First-principles data

compound & symmetry & system & functional & result & measured \\
\hline
CoRh2 & P63/mmc & - & r2SCAN & largest atomic moment 2.21 μB; magnetisation 0.00 T; size of the spin polarisation at Fermi level 0.00 %; lead of parallel spins over the best other order -18 meV per magnetic atom & - \\
Ac$_{2}$Cu$_{2}$O$_{5}$ & P4$_{2}$/m, #84 & - & r2SCAN+U & density 8.26 g/cm³; energy above competing phases 54 meV/atom & - \\
ZnSnSb$_{2}$ & R3m, #160 & - & HSE06 with spin-orbit coupling & band gap by HSE06 with spin-orbit coupling 0.00 eV & - \\
TlAgF$_{4}$ & P2$_{1}$/c, #14 & - & GW (G0W0@HSE06) & calculated band gap 2.68 eV & - \\
Sc$_{2}$S$_{3}$ & Immm, #71 & - & r2SCAN+rVV10 & calculated band gap 1.35 eV & Sc2S3 (Fddd): band gap 2.8 eV \\
hulsite (Fe$_{3}$O$_{2}$(BO$_{3}$)) & - & - & r2SCAN+U & volume 10.0 Å³/atom & volume 9.95 Å³/atom (diffraction) \\
FePdSnGeS$_{4}$ & P6$_{3}$mc, #186 & - & r2SCAN+rVV10 & formation energy -0.34 eV/atom & - \\
FeB & Cmcm, #63 & - & r2SCAN & shear modulus 180 GPa; Young's modulus 437 GPa & FeB (Pnma): Young's modulus 343 GPa (298 K) \\
Cr$_{2}$Ru$_{3}$Al(11$\bar{2}$1) & P$\bar{3}$m1, #164 & - & PBEsol & surface energy 2.92 J/m2 & - \\
Ni$_{3}$Ga$_{2}$Ge & C2/m, #12 & - & r2SCAN & density 8.14 g/cm³; energy above competing phases 27 meV/atom; cohesive energy 4.25 eV/atom; states at Fermi level 0.51 per eV per atom & - \\
CuV2Se4 & Fd-3m & - & r2SCAN+rVV10 & magnetic moment 0.44 μB/atom & - \\
BiGaO$_{3}$ & Pm, #6 & - & r2SCAN & density 8.33 g/cm³; cohesive energy 4.40 eV/atom & - \\
AcAs & P6$_{3}$/mmc, #194 & - & r2SCAN+rVV10 & volume 33.6 Å³/atom & - \\
K$_{3}$BaNb$_{2}$Mo$_{2}$O$_{12}$ & Fdd2, #43 & - & PBEsol & volume 12.5 Å³/atom & - \\
WSeF$_{2}$ & P42$_{1}$2, #90 & without spin polarization & r2SCAN+U+rVV10 & formation energy -1.13 eV/atom & - \\
CoAlCrBSe$_{6}$ & C2/m, #12 & - & r2SCAN+rVV10 & density 5.44 g/cm³; cohesive energy 4.01 eV/atom; states at Fermi level 0.343 per eV per atom & - \\